First-principles data

1. ordered Mg0.25Zn0.75Te (space group P-43m), +3% biaxial strain parallel to (110), zero out-of-plane strain: GW (G₀W₀@PBE) calculated direct band gap 1.824 eV [experimental value: unstrained Mg0.25Zn0.75Te (alloy, F-43m): band gap = 2.4 eV (UV-vis-NIR transmittance)]
2. Cd2Pb3S2Te3 (space group R3m): hybrid DFT (HSE06) calculated direct band gap 0.997 eV
3. ordered Mg0.75Hg0.25S (space group Cmmm): DFT (r2SCAN) calculated direct band gap 0.627 eV
4. Ba2ZrHfO6 (space group P4/mmm): DFT (LDA) calculated direct band gap 3.373 eV
5. Ga2MgN4Si (space group I-42m): evGW0@r2SCAN calculated direct band gap 4.987 eV
6. AgGaSSe (space group I212121): hybrid DFT (HSE06) calculated direct band gap 1.864 eV [experimental value: AgGaSSe (alloy, I-42d): band gap = 2.33 eV (nanostructure, UV-vis absorption edge extrapolation)]
7. NaNbO3 (space group P4mm): TPSSh calculated direct band gap 3.530 eV [experimental value: NaNbO3 (Pbcm): smallest direct gap = 4.45 eV (295 K, spectroscopic ellipsometry)]
8. Al3AsP2 (space group I-4m2): DFT (LDA) calculated direct band gap 1.756 eV
9. BSbSi2 (space group I-42d): hybrid DFT (HSE06) (remark: doubtful) calculated direct band gap 0.264 eV
10. Al2As2Ca (space group R-3m): WC calculated direct band gap 0.886 eV
11. S2Zr (space group R-3m): HSE06+D3(BJ) calculated direct band gap 2.295 eV
12. Mg5CdO6 (space group P-3m1), on the lattice of Mg5ZnO6: DD-r2SCANH calculated direct band gap 6.100 eV
13. ordered Si0.5Ge0.5 (space group Fmmm), (001) plane strained biaxially by -1%: r2SCANh calculated direct band gap 0.788 eV
14. Cd4SSe2Te (space group Pm): hybrid DFT (HSE06) calculated direct band gap 1.147 eV
15. Ge6S2Se3Te (space group P2/m): mBEEF (remark: doubtful: the gap is so narrow that the bands may be crossed or inverted) calculated direct band gap 0.070 eV
16. MgCdZnO3 (space group P3m1), -1.5% biaxial strain in the (0001) plane, other dimensions held: hybrid DFT (HSE06) calculated direct band gap 1.874 eV
17. Cd3Hg2S4Te (space group Imm2), (100) plane strained biaxially by -1.5%: r2SCAN+SOC calculated direct band gap 0.207 eV
18. CuPt-type In0.5Al0.5P, at p = 3 GPa: r2SCAN+rVV10 calculated direct band gap 2.337 eV [experimental value: In0.5Al0.5P (alloy, F-43m): smallest direct gap = 2.69 eV (film, 5 K)]
19. Li3O4Re (space group I-42m): hybrid DFT (HSE06) calculated direct band gap 2.154 eV
20. Pb3Se4Sn2Te (space group R3m), +6.75% [0001]/[1-100] shear strain: HISS calculated direct band gap 0.546 eV
21. PtSe2I6 (space group P-1): r2SCANh calculated direct band gap 0.807 eV
22. ScGa2AlN4 (space group R-3m), on the lattice of ScIn2AlN4: HSE12 calculated direct band gap 3.148 eV
23. ScGa4AlAs6 (space group P3m1), on the lattice of ScGa4AlP6: hybrid DFT (HSE06) calculated direct band gap 2.178 eV
24. Cs2NbO6Ta (space group Imm2): MS0 calculated direct band gap 4.564 eV
25. AgBiCa (space group P63mc): hybrid DFT (HSE06) calculated direct band gap 0.209 eV
26. MgS3Te2Zn4 (space group R3m): HSEsol calculated direct band gap 1.181 eV, mh* (harmonic average over directions) 0.398 m0
27. BiAsSeTe2 (space group R-3m): hybrid DFT (HSE06) calculated direct band gap 0.587 eV, mh* (harmonic average over directions) 0.230 m0
28. Al2Se4Zn (space group P-42m), +0.75% uniaxial deformation along [110]: hybrid DFT (HSE06) calculated direct band gap 3.025 eV, uniaxial tensile stress (negative in compression) 0.742 GPa [experimental value: unstrained Al2Se4Zn (I-4): band gap = 3.68 eV (single crystal, 10 K, direct, from A exciton series limit, E||c, excitonic reflection spectra)]
29. chalcopyrite AgGaS2 (space group I-42d): hybrid DFT (HSE06) (remark: doubtful: two programs disagree under PBEsol) calculated direct band gap 2.230 eV [experimental value: band gap = 2.75 eV (298 K)]
30. AlAuTi (space group F-43m), lattice fixed to that of HfAuAl: evGW0@r2SCAN calculated direct band gap 1.387 eV
31. Li2Nb2SSe3 (space group P3m1), -1.5% uniaxial deformation along [11-20]: hybrid DFT (HSE06) calculated direct band gap 1.588 eV, ΔE vs. the undeformed cell 2.032 meV per atom, uniaxial tensile stress (negative in compression) -2.545 GPa
32. tungstenite (S2W) (space group P63/mmc): DFT (LDA) calculated direct band gap 1.750 eV [experimental value: smallest direct gap = 2.0 eV (300 K, A exciton transition energy, exciton binding not added)]